First-principles data

compound; symmetry; system; functional; remark; result; measured
BeZn2Te3; -; (100) thin film, film thickness ~8 Å, {110}-oriented with respect to the parent cubic axes, S in place of the outermost Te; GGA-PBEsol; -; ionization potential 5.47 eV; -
Fe2Ni3; C2/m; -; optB86b-vdW; -; "density of states within about 0.4 eV of the Fermi level 0.998 states/eV per atom; spin polarisation near the Fermi level -55.25 %; largest spin moment on one atom 2.636 μB"; -
MnFeAs; F-43m; zinc incorporated on the manganese sublattice, 1 in every 8 substituted; r2SCAN+rVV10; doubtful: the run may have ended in a false, metastable or unconverged electronic or spin state; substitution energy 3.58 eV; -
YPd2Sn; Fm-3m; -; GGA-PBEsol; -; volume 18.7 Å³ per atom; volume = 18.96 Å³/atom (diffraction)
LaCuO3; R-3c; sodium incorporated on the copper sublattice, 1 in every 8 substituted; HSE; doubtful: the cell isn't fully relaxed; density of states within about 0.4 eV of the Fermi level 0.036 states/eV per atom; -
Pd8Cd3Ga; P1; -; HSE; -; volume 16.0 Å³ per atom; -
Cr2AuSe4; Fd-3m; -; HSE; -; energy of formation -0.61 eV per atom; -
TiMoPd6; Pmm2; neutral palladium vacancy (site 3 of 4), pure-element reservoirs, 32-atom supercell; r²SCAN; -; defect formation energy 1.92 eV; -
AgBi2SbTe4; I4/mmm; -; r2SCAN+D3(BJ)-ATM; doubtful: the cell and its end members may not have kept one structure; energy of mixing from AgSb3Te4 and AgBi3Te4 in the I4/mmm structure 7.471 meV/atom; -
Ti3Ta; Imm2; -; HSE; -; "density of states within about 0.2 eV of the Fermi level 0.804 states/eV per atom; mean Fermi velocity 3.809 10⁵ m/s"; -
Ta3V2N5; P-6m2; O substituting for N (site 1 of 3), 1 in 20; HSE; -; substitution energy -0.88 eV; -
Mo2VO6; P4_2/mnm; -; HSE; -; "density of states within about 0.4 eV of the Fermi level 0.120 states/eV per atom; spin polarisation near the Fermi level -16.38 %; largest spin moment on one atom 1.351 μB"; -
K2PbSn2Se4; C2/m; -; MACE-MPA-0+D3(BJ) (machine-learned potential); -; lowest optical phonon at the zone centre (negative if imaginary) 37.09 cm⁻¹; -
V2Ni9Ge; P4/mmm; -; r²SCAN; -; "lattice constant a 3.522 Å; lattice constant c 10.60 Å"; -
Ta4CuGa; I422; -; r²SCAN; -; density of states within about 0.4 eV of the Fermi level 0.649 states/eV per atom; -
Zr6FeCo5; Cmmm; (010) surface, 6.7 Å film; HSE; doubtful; work function 3.90 eV; -
Pd4P; I4_1/a; (001) surface plane, film 5.6 angstroms in thickness; r2SCAN+SOC; -; work function 4.62 eV; -
Mn2Ga2Si; -; (0001) film, about 10 Å thick (on the ordered crystal's own axes); HSE; -; calculated band gap 0.00 eV; -
Ba2MgF6; -; (100) film, about 8 Å thick (on the ordered crystal's own axes), with H for the outermost F; r²SCAN; -; ionization potential 4.94 eV; -
La2Sn5; P2/m; neutral lanthanum vacancy (10-fold site), 28-atom supercell; HSE; -; density of states within about 0.4 eV of the Fermi level 0.453 states/eV per atom; -
AuSb4Te7; P-3m1; -; vdW-DF2; doubtful: the cell's symmetry or starting geometry may have kept it from a lower structure; density of states within about 0.4 eV of the Fermi level 0.478 states/eV per atom; -
InGaPSb; P3m1; -; HSE; -; "calculated widest gap near the Fermi level 0.646 eV; calculated gap between filled and empty levels 0.646 eV"; -
Hf2NiCu3Ga2; P3m1; (11-20) surface plane, film 10.3 angstroms in thickness; MACE-MPA-0 (machine-learned potential); -; surface energy 1.57 J/m²; -
Sc2SnN; P63/mmc; (11-20) surface, 8.2 Å film; r²SCAN; -; work function 3.24 eV; -
TiRh3; Pm-3m; scandium incorporated on the titanium sublattice, 1 in every 8 substituted; r²SCAN; -; "lattice constant a 3.830 Å; mean distance from the doped site to its 12 nearest neighbours 2.749 Å; change in volume per atom 0.768 %"; -
Tb2Co2Al; Immm; (100) surface plane, film 4.0 angstroms in thickness; PET-OMat-S (machine-learned potential); -; surface energy 1.13 J/m²; -
WRu3Si2; P4/mmm; -; r²SCAN; -; "lattice constant a 2.864 Å; lattice constant c 9.571 Å"; -
Pb6SnS7; Immm; neutral lead vacancy (site 3 of 3), pure-element reservoirs, 28-atom supercell; DFT-LDA; -; defect formation energy 1.92 eV; -
Zn3GaO4; I-42m; Al substituting for Ga, 1 in 4; HSE; -; substitution energy -2.51 eV; -
MgScPtAu; F-43m; (110) surface plane, film 6.9 angstroms in thickness; HSE; -; calculated band gap 0.00 eV; -
TiMo3S6Te2; P1; neutral Te interstitial, 24-atom cell; r2SCAN+D3(BJ); doubtful: the cells may differ in a second way, such as a distortion that only some of them made, so their differences needn't come from the stated change; largest shift of a host atom 1.133 Å; -
Be4CdTe5; I-4m2; (100) surface, 8.1 Å film; HISS+SOC; -; calculated band gap 2.25 eV; -